Calculated properties

Cd3Zn3SeTe5 (P3m1) | HSE06 (remark: without LO-TO splitting) | highest-frequency Γ mode without LO–TO splitting: 218 cm-1
SnCu3 (P6_3/mmc) | OFR2 | calculated VBM–CBM gap: 0.0 eV [experiment: SnCu3 (Cmcm): band gap 0 eV (metallic, no gap)]